Simulation summary

According to AM05, Ru2Al3Ga (C2) has an enthalpy of formation of -0.62 eV per atom.

At the DFT-r2SCAN level, Zr4PdPt3Ge4 (Pm) shows an enthalpy of formation of -1.05 eV per atom.

At the DFT (LDA) level, Pb3CaO4 (Cmmm) (remark: doubtful: it includes the strain energy of another functional's geometry) shows an enthalpy of formation of -1.67 eV per atom.

According to DFT-HSE06, Cu2GeSe3 (Cm) has an enthalpy of formation of -0.26 eV per atom. Measurements on Cu2GeSe3 (Cc) find a formation enthalpy of -173.9 kJ/mol (powder, 298 K, EMF with a solid Cu+ electrolyte).